DFT results

1. MgZnGe2O6 (space group R3): WC theoretical band-gap energy 2.7 eV
2. barium hafnium sulfide (space group P3m1), (11-20) slab, 6.7-Å-thick slab: PBE0@PBE theoretical band-gap energy 3.7 eV
3. CoNiSi4 (space group R-3m), (11-20) surface, 5.7 Å film: GGA-PBEsol workfunction 4.9 eV
4. Fe2CoNi (space group Pmmm), (110) surface, 8.2 Å film: GGA-PBE workfunction 4.8 eV
5. GeSi2Sn (space group R3m), (11-20) slab, H-terminated 6.2 Å slab: GGA-PBEsol ionization energy 4.8 eV
6. Mn3Sn (space group P63/mmc), substitutional Pb on the Sn site (Pb_Sn), 1 in every 6 substituted: GGA-PBE electronic DOS in a window of about ±0.4 eV centered on the Fermi energy 1.041 states/eV per atom, spin polarization near the Fermi level 24.25 %, net spin magnetic moment per cell 30.29 μB, largest local spin magnetic moment μ_spin 1.715 μB
7. BaSrZrGeO6 (space group F-43m), La substituting for Ba, 1 in 4: GGA-PBEsol substitution energy E_sub 0.9 eV
8. Al4CuTi (space group P4/nmm), (1 0 0) slab, 4.0-Å-thick slab: DFT-LDA electronic DOS in a window of about ±0.2 eV centered on the Fermi energy 0.784 states/eV per atom
9. AgAuCu2Pd2Sn2 (space group Pm): GGA-PBE theoretical band-gap energy 0.0 eV
10. PbF4 (space group I4/mmm), sheet, 1 layer: r2SCAN+D3(BJ) electron affinity χ 7.6 eV
11. AlPb (space group C2/m), (100) surface, 15.8 Å film: GGA-PBE electronic DOS in a window of about ±0.2 eV centered on the Fermi energy 0.492 states/eV per atom
12. B2GaN3 (space group Imm2), substitutional O on the N site (O_N) (3-fold site), 1 in every 15 substituted: r²SCAN substitution energy E_sub 0.7 eV
13. Ti2NbVO8 (space group Cmm2): GGA-PBEsol average distance from Nb to its 6 nearest neighbors 1.984 Å
14. MgO2Zn (space group Pmmn): revTPSS theoretical minimum direct energy gap 2.020 eV; vs experimental value: MgO2Zn (alloy, P63mc): band gap 4.5 eV (film)
15. 2H-SSeW, two-dimensional crystal, 1L: r2SCAN+D3(BJ) (remark: doubtful) directional harmonic mean hole mass ⟨1/mh*⟩⁻¹ 0.438 m_e
16. NaAg4Br5 (space group C2/m), (100) surface, 17.9 Å film: PET-OMat-S (machine-learned potential) surface energy σ 0.1 J/m^2